DFT results

Formula; Symmetry; System; Theory; Remark; Volume [Å³/atom]; measured
Co₂Ta; Fd3̄m; under an applied pressure of 12 GPa; r2SCAN meta-GGA; doubtful; 12.3; Co2Ta (Fd-3m) at ambient pressure: volume 12.59 Å³/atom (diffraction)